Computed values

crystal, space group, system, functional, remark, workfunction [eV], measured
IrSi (001), Pnma, "outer planes as cut: Si/Si/Ir/Ir at depths of 0.0/0.8/1.7/2.3 Å, axes: 5.6 × 3.3 × 6.3 Å", optB88-vdW//rev-vdW-DF2, not checked against measurements, 5.03, IrSi (Pnma): work function = 5.08 eV (photoemission in UHV)
MoSi2 (211), I4/mmm, "outer planes as cut: Si/Mo/Si/Si at depths of 0.0/0.5/0.9/1.4 Å, axes: 3.2 × 3.2 × 7.9 Å", optB88-vdW//rev-vdW-DF2, not checked against measurements, 4.70, MoSi2 (I4/mmm): work function = 4.73 eV
two-monolayer pseudomorphic Ru film on Rh(111), -, -, RPBE, the added element's arrangement is assumed, 4.71, -
PtSi (001), Pnma, "outer planes as cut: Pt/Si/Si/Pt at depths of 0.0/0.7/1.7/2.3 Å, axes: 5.7 × 3.6 × 6.0 Å", rev-vdW-DF2, not checked against measurements, 5.00, PtSi (Pnma): work function = 4.97 eV
NiAl, Pm-3m, (110) surface, optB88-vdW//rev-vdW-DF2, not checked against measurements, 4.90, "work function = 4.81 eV (CsCl structure (B2), (110) face, photoemission low-energy cutoff)"
Au/Ru(0001) surface alloy with 0.25 ML Au in the top layer, -, -, RPBE, the added element's arrangement is assumed, 4.93, -
Ti(0001) under 3% of biaxial compression, -, -, PBEsol, the program warned about an electronic state; the clean slab's structure differs between functionals, 4.47, -
Al(111) under 3% of biaxial compression, -, -, PBEsol, -, 4.13, -